Volume: calculated and measured

B-type Sm2O3. Calculations give 14.92 Å³/atom with HSE06, 14.93 Å³/atom with optB86b-vdW, 14.68 Å³/atom with PBEsol, 15.26 Å³/atom with PBE, 14.26 Å³/atom with LDA, 15.45 Å³/atom with rVV10, 15.68 Å³/atom with RPBE and 14.93 Å³/atom with PBE0. Experiment gives 14.97 Å³/atom (diffraction).

BaCuBi (P63/mmc). Calculations give 30.88 Å³/atom with r2SCAN, 31.1 Å³/atom with HSE06, 29.65 Å³/atom with PBEsol, 31.47 Å³/atom with PBE, 30.9 Å³/atom with MACE-MPA-0 (machine-learned potential), 30.72 Å³/atom with PET-MAD-S 1.6 (machine-learned potential), 30.25 Å³/atom with r2SCAN+rVV10 and 29.44 Å³/atom with WC. Experiment gives 30.43 Å³/atom (diffraction).

LuCd4O(BO3)3 (Cm). Calculations give 11.64 Å³/atom with PBEsol, 11.95 Å³/atom with optB88-vdW, 11.96 Å³/atom with revPBE+D3, 12.59 Å³/atom with BLYP, 11.64 Å³/atom with r2SCAN+D4, 11.69 Å³/atom with MS2, 11.22 Å³/atom with LDA and 11.74 Å³/atom with r2SCAN. Experiment gives 11.77 Å³/atom (293 K, diffraction).

orthorhombic perovskite NaUO3. Calculations give 14.12 Å³/atom with r2SCAN+U and 14.08 Å³/atom with r2SCAN. Measurements give 14.11 Å³/atom (diffraction) and 14.14 Å³/atom (diffraction).